formula & space group & system & method & remark & volume [Å³ per atom] & measured \\
\hline
Ni2SiO4 & Fd-3m & +2% biaxial strain in the (001) plane & MACE-MPA-0 (machine-learned potential) & - & 9.9 & unstrained Ni2SiO4 (Fd-3m): volume 9.30 Å³/atom (296 K, diffraction) \\
Al$_2$PtCo & P2$_1$ & - & SevenNet-l3i5 (machine-learned potential) & - & 13.4 & - \\
CuAu$_2$Co$_2$Sb & P-6m2 & - & GGA-PBEsol & - & 14.7 & - \\
AuNi$_2$Fe & R-3m & -1.5% biaxial strain in the (0001) plane & r²SCAN & - & 12.9 & - \\
In$_2$Ru$_2$LaB & P4/mmm & - & GGA-PBEsol & - & 18.3 & - \\
V$_2$CuSe$_4$ & C2/m & - & r²SCAN & - & 17.9 & - \\
Zn$_2$Ag$_2$Pd & R-3m & - & r²SCAN+SOC & - & 15.3 & - \\
CoFeCrYC & Pmmm & -3% biaxial strain in the (001) plane & PET-OMat-S (machine-learned potential) & - & 12.1 & - \\
Al$_4$CdZnO$_8$ & F-43m & at 8 GPa & MS1 & - & 9.7 & - \\
Ti$_2$AgLi$_3$Cs$_4$Te$_8$ & C2 & +2% biaxial strain in the (001) plane & PET-OMat-S (machine-learned potential) & - & 38.8 & - \\
Sb2S3 & P21/m & - & MACE-MPA-0+D3(BJ) (machine-learned potential) & - & 24.3 & Sb2S3 (Pnma): volume 24.36 Å³/atom (diffraction) \\
Li2AlBSe4 & I-4 & - & r²SCAN & - & 20.7 & - \\
Co2PtNi & Pmma & - & MACE-MPA-0 (machine-learned potential) & - & 12.3 & - \\
SnInAg & R3m & - & SevenNet-0 (machine-learned potential) & doubtful: it relaxed to a cell whose proportions differ from the given one's by over 8% & 24.4 & - \\
MgV2O4 & I41/amd & - & N12 & - & 10.1 & MgV2O4 (Fd-3m): volume 10.66 Å³/atom (diffraction) \\
RuNi & Pm-3m & - & GGA-PBEsol & - & 11.9 & - \\